Calculated properties

1. TaP (space group I4₁md): PET-OMAD-S (machine-learned potential) volume 15.4 Å³/atom
2. LiI (space group Fm-3m): DFT (PBE) volume 27.3 Å³/atom; vs lab value: volume 27.00 Å³/atom (diffraction)
3. Y2ScAlN4 (space group R-3m): PET-OMat-S (machine-learned potential) volume 12.3 Å³/atom
4. B2 RuSc: PET-OMat-S (machine-learned potential) volume 16.6 Å³/atom; vs lab value: volume 16.43 Å³/atom (diffraction)
5. TaNb2CN2 (space group P3m1): PET-MAD-S 1.6 (machine-learned potential) volume 11.1 Å³/atom
6. PbH₂ (space group P4₂/mnm): r2SCAN meta-GGA volume 16.2 Å³/atom
7. Lu (space group P6₃/mmc): rev-vdW-DF2 volume 27.6 Å³/atom; vs lab value: volume 29.50 Å³/atom (diffraction)
8. L12 Tl₃La (space group Pm-3m): PET-OMAD-S (machine-learned potential) volume 27.7 Å³/atom
9. zinc-blende BP, +0.75% (110) biaxial strain: DFT (PBE) volume 11.9 Å³/atom; vs lab value: unstrained BP (F-43m): volume 11.68 Å³/atom (diffraction)
10. wurtzite AlN (space group P6₃mc), uniaxial [1-100] strain of +1.5%: MEAM (force field) volume 10.5 Å³/atom; vs lab value: unstrained AlN (P63mc): volume 10.43 Å³/atom (diffraction)
11. Li₄BrCl₃ (space group Pm-3m): DFT-LDA volume 16.3 Å³/atom
12. NbTaN₂ (space group P-6m2), 1/1 superlattice: DFT (PBEsol) volume 10.6 Å³/atom